DFT-PBEsol gives Mg3Hg5S8 (magnesium mercury sulfide) [R3m, #160] (3 GPa) a V/N of 23.3 Å³ per atom.
DFT-PBEsol predicts that Ni2AuCuN (nickel gold copper nitride) [P4/mmm, #123] has an enthalpy of formation of -0.07 eV/atom.
vdW-DF-cx predicts that LiRhSe2 (lithium rhodium selenide) [P-3m1, #164] (4 GPa) has a shear modulus (VRH average) of 44.09 GPa, a Young's modulus (Voigt–Reuss–Hill average) of 113.4 GPa, a single-crystal elastic constant C11 of 168.0 GPa, a single-crystal elastic constant C12 of 76.08 GPa and a single-crystal elastic constant C13 of 63.17 GPa.
Measurements on Pd3Sn (Pm-3m) find a volume of 15.71 Å³/atom (diffraction). DFT-r2SCAN gives Pd3Sn [Fm-3m] a V/N of 16.1 Å³ per atom.
HSE12s gives plutonium dodecaboride [Fm-3m, #225] (+3% uniaxial strain parallel to [001]) a N(E) within ~0.4 eV of E_F of 0.084 states/eV per atom, a spin polarisation of the electronic states near the Fermi level of 7.46 % and a highest spin moment of any atom of 4.488 μ_B.
v2-sregTM predicts that BaPbHfNbO6 [P4/nmm, #129] has a calculated energy band gap of 0.00 eV.
DFT-r2SCAN predicts that Cd3HgS3Te [P3m1, #156] (4 GPa) has a V/N of 26.2 Å³ per atom.
r2SCAN+D3(BJ) gives C5H8F4N2O [C2/c, #15] (2 GPa) a calculated minimum direct band gap of 4.873 eV.
SOGGA gives La3In3Se2S4 [P1, #1] a harmonic average of the effective mass of holes over crystal directions of 0.427 mₑ.
DFT-r2SCAN gives CaIn2SiO6 [Cc, #9] (-3.6% (001) biaxial strain, out-of-plane dimension fixed) an average nearest-neighbor distance of 1.879 Å, a distance from oxygen to the closest atom in its first coordination shell of 1.603 Å and a longest O bond length in the first coordination shell of 2.454 Å.
DFT-PBEsol gives CoNi3Ge2 (cobalt nickel germanide) [P4mm, #99] (under biaxial strain of +2.4% in the (001) plane) a spectral reflectance at 589 nm of 58.51 %, an index of refraction at 589 nm of 3.032, a 589 nm extinction coefficient of 3.602, an index of refraction at 193 nm of 1.420 and a 193 nm extinction coefficient of 1.999.
DFT-r2SCAN gives CrZn [P4/nmm] a ρ_calc of 7.690 g/cc, an average nearest-neighbor distance of 2.451 Å, a unit-cell parameter a of 2.931 Å, a c of 5.900 Å and a mean distance d_avg of the 14 nearest atoms from the Zn site of 2.756 Å.